Computed values

We ran r2SCAN on FePt2Hg (space group P4/mmm) and found that its V/N is 15.9 Å³/atom.
We ran r2SCAN on AgCuHgSiSe4 (space group I-4) and found that its V/N is 24.1 Å³/atom.
When MnTi2O6 (space group Cmmm) is calculated with r2SCAN, the V/N is 10.0 Å³/atom.
We ran r2SCAN+rVV10 on ScSe2 (space group P-3m1) and found that its V/N is 24.5 Å³/atom.
When Ba3SrGe2 (space group P-62m) is calculated with r2SCAN, the V/N is 37.5 Å³/atom.
When Lu15AgTi16O56 (space group C2/m) is calculated with r2SCAN, the V/N is 11.4 Å³/atom.
We ran r2SCAN+rVV10 on HfGa23Al8Sb32 (space group Imm2) and found that its V/N is 28.9 Å³/atom.
When NiFeTi2O6 (space group P1) is calculated with r2SCAN+U, the V/N is 10.4 Å³/atom.
We ran PBEsol on YNiIn2 (space group I4mm) and found that its V/N is 19.8 Å³/atom. Experiment gives YNiIn2 (Cmcm) a volume of 20.52 Å³/atom (diffraction).
When Na2LiNbSi4O12 (space group P21) is calculated with r2SCAN, the V/N is 11.6 Å³/atom.
We ran r2SCAN on Zr4V4Ge3Si (space group Cmcm) and found that its V/N is 17.0 Å³/atom.
We ran r2SCAN+rVV10 on B4As3S4 (space group P-3) and found that its V/N is 17.5 Å³/atom.
When Pt3AlGeSi (space group P21/c) is calculated with r2SCAN, the V/N is 15.6 Å³/atom.
When Ca2PtZn2As3 (space group P6_3/mmc) is calculated with r2SCAN, the V/N is 21.1 Å³/atom.
When BaGe3 (space group I4/mmm) is calculated with r2SCAN+rVV10, the V/N is 24.2 Å³/atom.
We ran r2SCAN+rVV10 on InPa3O8 (space group R-3m) and found that its V/N is 14.8 Å³/atom.
We ran r2SCAN on MnFeOsIr (space group P2_1/m) and found that its V/N is 13.2 Å³/atom.
When Mg6Ti9N16 (space group R-3m) is calculated with r2SCAN, the V/N is 10.1 Å³/atom.
When CsCu6O8 (space group Cmmm) is calculated with r2SCAN, the V/N is 14.7 Å³/atom.
When La6CrO12 (space group R-3) is calculated with r2SCAN, the V/N is 15.6 Å³/atom.
When FeGaSiO5 (space group Pnma) is calculated with r2SCAN, the V/N is 11.6 Å³/atom.
When La3NTe (space group Pnma) is calculated with r2SCAN+rVV10, the V/N is 26.6 Å³/atom.
When Fe2AlB2 MAB phase is calculated with r2SCAN, the V/N is 9.0 Å³/atom. When Fe2AlB2 (Cmmm) is measured, the volume is 9.28 Å³/atom (diffraction).
We ran r2SCAN on Ti5N4 (space group C2/c) and found that its V/N is 10.5 Å³/atom.
We ran r2SCAN on In6WO12 (space group R-3) and found that its V/N is 12.3 Å³/atom. When In6WO12 (R-3) is measured, the volume is 12.19 Å³/atom (diffraction).
When LiHgZn3InS6 (space group Pm) is calculated with r2SCAN, the V/N is 20.4 Å³/atom.
We ran r2SCAN+rVV10 on Cs2MgS3 (space group P-1) (spin-restricted) and found that its V/N is 32.0 Å³/atom.
We ran r2SCAN+rVV10 on SnSe2 (space group R-3m) and found that its V/N is 26.9 Å³/atom. Experimentally, SnSe2 (P-3m1) has a volume of 25.74 Å³/atom (diffraction).
When Rh2GeSb (space group Pmc2_1) is calculated with r2SCAN, the V/N is 17.1 Å³/atom.
We ran SCAN on ZnAl2SnP4 (space group I-4) and found that its V/N is 21.4 Å³/atom.
We ran r2SCAN on V2CH2 (space group P-3m1) and found that its V/N is 7.3 Å³/atom.
We ran r2SCAN on TmNb3MoS8 (space group Cmcm) and found that its V/N is 19.9 Å³/atom.